compound; symmetry; observed; method; remark; result
Hg3CrO2F6; R-3m, #166; -; r2SCAN+U+rVV10; the magnetic order is undecided; "maximum local moment m_max 1.73 μB; μ_0M_s 0.14 T; energetic preference for ferromagnetism over the lowest-lying alternative ordering 3 meV per magnetic atom"
intermetallic Ta2Cr3Fe; R-3m, #166; -; DFT (PBEsol); -; "maximum local moment m_max 0.82 μB; μ_0M_s 0.19 T; unsigned degree of spin polarisation at EF 27 %; energetic preference for ferromagnetism over the lowest-lying alternative ordering 7 meV per magnetic atom"
Mg2Mn2P2O; I4/mmm, #139; -; r2SCAN+rVV10; -; "maximum local moment m_max 3.79 μB; μ_0M_s 0.00 T; energetic preference for ferromagnetism over the lowest-lying alternative ordering -562 meV per magnetic atom"
CdCr2Te4 (cadmium chromium telluride); Fd-3m, #227; -; r2SCANh; -; "maximum local moment m_max 3.26 μB; μ_0M_s 0.35 T"
LiMn3O6 (lithium manganese oxide); P1, #1; -; r2SCAN+U; -; "maximum local moment m_max 3.32 μB; μ_0M_s 0.00 T; energetic preference for ferromagnetism over the lowest-lying alternative ordering -4 meV per magnetic atom"
Na4V2(PO4)3; R-3c; -; DFT (r2SCAN); the magnetic order is undecided; "maximum local moment m_max 1.89 μB; μ_0M_s 0.24 T; unsigned degree of spin polarisation at EF 100 %"
intermetallic Y2Co3Al; R-3m, #166; -; DFT (r2SCAN); -; "maximum local moment m_max 1.72 μB; μ_0M_s 0.45 T; unsigned degree of spin polarisation at EF 19 %; energetic preference for ferromagnetism over the lowest-lying alternative ordering 9 meV per magnetic atom"
MnReO4 (manganese rhenium oxide); Cm, #8; -; DFT (r2SCAN); -; "maximum local moment m_max 3.97 μB; μ_0M_s 0.00 T; energetic preference for ferromagnetism over the lowest-lying alternative ordering -28 meV per magnetic atom"
Fe8C (iron carbide); I4/mmm, #139; -; DFT (r2SCAN); -; "maximum local moment m_max 3.02 μB; μ_0M_s 2.34 T; unsigned degree of spin polarisation at EF 17 %; energetic preference for ferromagnetism over the lowest-lying alternative ordering 136 meV per magnetic atom"
tetragonal CuRh2O4; -; ordered moment = 0.56 μB (tetragonally distorted spinel, powder, for Cu, 4 K, neutron scattering); DFT (r2SCAN); -; "maximum local moment m_max 0.43 μB; μ_0M_s 0.15 T; unsigned degree of spin polarisation at EF 94 %; energetic preference for ferromagnetism over the lowest-lying alternative ordering 12 meV per magnetic atom"
manganese(II) bromide; C2/m, #12; MnBr2 (trigonal, P-3m1): ordered moment = 5 μB (for Mn, 1.35 K); r2SCAN+U; the magnetic order is undecided; "maximum local moment m_max 4.58 μB; μ_0M_s 0.42 T; energetic preference for ferromagnetism over the lowest-lying alternative ordering -11 meV per magnetic atom"
CsRbCo2O5 (cesium rubidium cobalt oxide); R3, #146; -; DFT (r2SCAN); -; "maximum local moment m_max 2.64 μB; μ_0M_s 0.00 T; energetic preference for ferromagnetism over the lowest-lying alternative ordering -576.3 meV per magnetic atom"
Ag2UTcO6 (silver uranium technetium oxide); R-3, #148; -; DFT (r2SCAN); -; "maximum local moment m_max 1.60 μB; μ_0M_s 0.00 T; energetic preference for ferromagnetism over the lowest-lying alternative ordering -24 meV per magnetic atom"
Ni4MnO5; C2/c; -; r2SCAN+U; -; "maximum local moment m_max 4.17 μB; μ_0M_s 0.00 T; energetic preference for ferromagnetism over the lowest-lying alternative ordering -99 meV per magnetic atom"
Sc6AlSn; P-6m2; -; DFT (PBE); -; "maximum local moment m_max 0.32 μB; μ_0M_s 0.18 T; unsigned degree of spin polarisation at EF 16 %; energetic preference for ferromagnetism over the lowest-lying alternative ordering 2 meV per magnetic atom"
Li3Mg2OsO6 (lithium magnesium osmium oxide); Fddd, #70; -; DFT (r2SCAN); -; "maximum local moment m_max 1.41 μB; μ_0M_s 0.00 T; energetic preference for ferromagnetism over the lowest-lying alternative ordering -18 meV per magnetic atom"
Ca2FeOsO6 (calcium iron osmium oxide); P2_1/m, #11; -; DFT (r2SCAN); -; "maximum local moment m_max 3.76 μB; μ_0M_s 0.00 T; energetic preference for ferromagnetism over the lowest-lying alternative ordering -183.1 meV per magnetic atom"
Cu2ZnO3 (copper zinc oxide); F222, #22; -; DFT (r2SCAN); -; "maximum local moment m_max 0.61 μB; μ_0M_s 0.00 T; energetic preference for ferromagnetism over the lowest-lying alternative ordering -26 meV per magnetic atom"
Rb2FeBr4 (rubidium iron bromide); P-1, #2; -; r2SCAN+U; the magnetic order is undecided; "maximum local moment m_max 3.54 μB; μ_0M_s 0.00 T; energetic preference for ferromagnetism over the lowest-lying alternative ordering 0.0 meV per magnetic atom"
CoO; P-3m1; CoO (NaCl type): ordered moment = 3.8 μB (for Co, low temperature, type 2 structure, moment 11.5 deg from [001], neutron diffraction); r2SCAN+U; the magnetic order is undecided; "maximum local moment m_max 2.63 μB; μ_0M_s 0.11 T; unsigned degree of spin polarisation at EF 18 %; energetic preference for ferromagnetism over the lowest-lying alternative ordering -38 meV per magnetic atom"
FeHf2O5 (iron hafnium oxide); Cmcm, #63; -; DFT (PBE); -; "maximum local moment m_max 3.27 μB; μ_0M_s 0.00 T; energetic preference for ferromagnetism over the lowest-lying alternative ordering -25.1 meV per magnetic atom"
Ni6Mn3Se4S4; R3m, #160; -; DFT (PBE); -; "maximum local moment m_max 2.43 μB; μ_0M_s 0.00 T; unsigned degree of spin polarisation at EF 0.0 %; energetic preference for ferromagnetism over the lowest-lying alternative ordering -49 meV per magnetic atom"
MnCo2P (manganese cobalt phosphide); Fm-3m, #225; -; DFT (r2SCAN); -; "maximum local moment m_max 3.35 μB; μ_0M_s 1.61 T; unsigned degree of spin polarisation at EF 100 %; energetic preference for ferromagnetism over the lowest-lying alternative ordering 236 meV per magnetic atom"
Mg2FeGa3S8; Imm2; -; DFT (r2SCAN); -; "maximum local moment m_max 3.56 μB; μ_0M_s 0.00 T; energetic preference for ferromagnetism over the lowest-lying alternative ordering -100.5 meV per magnetic atom"
Li2Ni3O6 (lithium nickel oxide); P-1, #2; -; r2SCAN+U; -; "maximum local moment m_max 0.97 μB; μ_0M_s 0.00 T; energetic preference for ferromagnetism over the lowest-lying alternative ordering -7 meV per magnetic atom"
Sr4Fe4O11; P4/mmm; Sr4Fe4O11 (Cmmm): ordered moment = 3.55 μB (for Fe, the largest, as the other Fe site stays paramagnetic); r2SCAN+U; -; "maximum local moment m_max 3.80 μB; μ_0M_s 0.00 T; energetic preference for ferromagnetism over the lowest-lying alternative ordering -128.3 meV per magnetic atom"
K2FeO3; Cmcm; -; DFT (r2SCAN); the magnetic order is undecided; "maximum local moment m_max 2.88 μB; μ_0M_s 0.00 T; energetic preference for ferromagnetism over the lowest-lying alternative ordering -1 meV per magnetic atom"
FeNi3H; Pm-3m; -; DFT (r2SCAN); -; "maximum local moment m_max 3.38 μB; μ_0M_s 1.25 T; unsigned degree of spin polarisation at EF 44 %; energetic preference for ferromagnetism over the lowest-lying alternative ordering 26 meV per magnetic atom"
MnVO3 (manganese vanadium oxide); Cc, #9; -; PBE+U; -; "maximum local moment m_max 4.13 μB; μ_0M_s 0.00 T; energetic preference for ferromagnetism over the lowest-lying alternative ordering -7 meV per magnetic atom"
CaUN2 (calcium uranium nitride); I4_1/amd, #141; -; DFT (PBE); -; "maximum local moment m_max 1.31 μB; μ_0M_s 0.37 T; unsigned degree of spin polarisation at EF 79 %; energetic preference for ferromagnetism over the lowest-lying alternative ordering 48 meV per magnetic atom"
Li7Fe4S8 (lithium iron sulfide); Cm, #8; -; DFT (r2SCAN); -; "maximum local moment m_max 3.36 μB; μ_0M_s 0.03 T; energetic preference for ferromagnetism over the lowest-lying alternative ordering -95 meV per magnetic atom"
BaFe2O4·H2O; Cm, #8; -; r2SCAN+rVV10; -; "maximum local moment m_max 3.44 μB; μ_0M_s 0.00 T; energetic preference for ferromagnetism over the lowest-lying alternative ordering -474 meV per magnetic atom"